- GaZr3 in Pm-3n: MS2 (remark: doubtful: it includes the strain energy of another functional's geometry) E_form -0.3 eV/atom
- cuprite cuprous oxide: GGA-PBEsol E_form -0.4 eV/atom [experiment: formation enthalpy -168.6 kJ/mol (cubic)]
- Ag2CaSe4 in I41/a: GGA-PBEsol second-order elastic constant C33 94.55 GPa, second-order elastic constant C44 9.53 GPa, Voigt-Reuss-Hill Poisson ratio ν_VRH 0.403, longitudinal wave velocity of the polycrystalline aggregate 3.102 km/s, transverse elastic wave velocity in the polycrystal 1.248 km/s, Debye temperature from elastic constants 146.1 K
- indium arsenate in I41/amd: vdW-DF-cx electron effective mass 0.20 mₑ
- MgMoN2 in P63/mmc: PET-MAD-S 1.6+D3(BJ) (machine-learned potential) mean atomic volume 9 Å³ per atom [experiment: volume 9.68 Å³/atom (298 K, diffraction)]
- Zn3PbSe3Te in Pmm2: HISS computed direct gap Eg,dir 2.077 eV
- OsNaKO4 in I-4: optPBE-vdW mean atomic volume 20 Å³ per atom
- TiWS2Te2 in P-6m2, -2% uniaxial strain along [11-20]: r²SCAN computed band-gap energy 0.0 eV
- Ti2Ba3S6 in I4/mmm, (001) biaxial strain, ε∥ = +1%, ε⊥ = 0: HSE magnetization M 0.2 μB/atom
- MnNbTa in Imma: MACE-MPA-0 (machine-learned potential) mean atomic volume 16 Å³ per atom
- PtTiZrSe6 in P3m1: BEEF-vdW (remark: doubtful: so small a gap may close between the k-points) computed band-gap energy 0.1 eV
- NiMgO2 in I41/amd, +1% isotropic strain within the (001) plane: AM05+SOC (remark: not the ground state) magnetization M 0.4 μB/atom
- PtHf in P4/nmm: HSE mean atomic volume 19 Å³ per atom [experiment: PtHf (Pm-3m): volume 16.85 Å³/atom (diffraction)]
- CdGeTeO6 in P312: HSE computed band-gap energy 3.9 eV
- Al2AgCuSe2Te2 in P1: r²SCAN mean atomic volume 26 Å³ per atom
- CaPbCdO2ICl in Cm: MACE-MPA-0+D3(BJ) (machine-learned potential) transverse elastic wave velocity in the polycrystal 1.774 km/s, Debye temperature from elastic constants 207.6 K